compound  space group  system  functional  remark  result  lab value
zinc-blende GaAs  F-43m  -  MACE-MPA-0+D3(BJ) (machine-learned potential)  without LO-TO splitting  highest zone-center phonon frequency 259 cm⁻¹  highest zone-centre phonon = 268.2 cm⁻¹ (far-infrared ellipsometry)
Hf<sub>3</sub>Ti<sub>5</sub>Si<sub>8</sub>  Pm  +0.5% isotropic strain within the (001) plane  DFT (PBE)  doubtful: the average over energy may be far from the value at the Fermi level itself, and can even change the other way  density of states within about 0.4 eV of the Fermi level 0.395 states/eV per atom  -